Calculated properties

We ran PET-MAD-S 1.6 (machine-learned potential) on MnP-type NiSi in Pnma (+2% biaxial strain in the (001) plane) and found that its energy relative to the unstrained cell is 6.764 meV/atom and its mean in-plane stress, positive in tension is 4.434 GPa. We ran PBE+D4 on monoclinic ordered In₀.₅Ga₀.₅P₀.₆₂₅As₀.₃₇₅ in Cm and found that its theoretical band gap is 0.21 eV. We ran DFT-LDA on OsCoSb4 in P2/m (-1% biaxial strain in the (001) plane) and found that its energy relative to the unstrained cell is 3.732 meV/atom and its mean in-plane stress, positive in tension is -3.024 GPa. We ran DFT (PBEsol) on Ti2SnO6 in C222 (on the lattice of SnGe2O6) and found that its theoretical smallest direct gap is 3.799 eV. When wurtzite CdTe is calculated with MS2 (remark: doubtful: it includes the strain energy of another functional's geometry), the energy of formation is -0.39 eV per atom. When CdTe (F-43m) is measured, the formation enthalpy is -101 kJ/mol (at 298 K, by metal solution calorimetry). We ran DFT (PBEsol) on layered perovskite TiLaKO₄ (at a pressure of 5 GPa) and found that its lattice constant a is 3.775 Å, its lattice constant c is 13.15 Å, its density is 5.137 g/cm³, its mean distance to the nearest neighbour is 2.083 Å, its shortest distance from K to its first shell of neighbours is 2.609 Å and its longest distance from K to its first shell of neighbours is 2.676 Å. Experiment gives TiLaKO4 (P4/nmm) at ambient pressure a = 3.841, c = 13.47 Å (298 K, diffraction). We ran rev-vdW-DF2 on orthorhombic Sn₂SbS₂Cl₃ in Cmc2₁ and found that its volume is 28.1 Å³ per atom. We ran SCAN on BaPb2Sn3O9 in P4/mmm (+3% biaxial strain in the (001) plane) and found that its theoretical smallest direct gap is 1.232 eV. When KLaRu2O6 in Amm2 (+1.5% biaxial strain in the (001) plane) is calculated with rev-vdW-DF2, the volume is 12.6 Å³ per atom. We ran PET-OMat-S (machine-learned potential) on rocksalt HgS in Fm3̄m and found that its bulk modulus is 60 GPa. In the lab, HgS (cinnabar, P3121) shows a bulk modulus of 19.4 GPa (powder, compressibility data). We ran GFN1-xTB (tight binding) on rhombohedral AlP in R3̄m (at a pressure of 12 GPa) and found that its volume is 19.6 Å³ per atom. When hexagonal La₂GeMoN₄ in P6̄m2 is calculated with DFT (PBEsol) (remark: doubtful), the energy of formation is -0.50 eV per atom.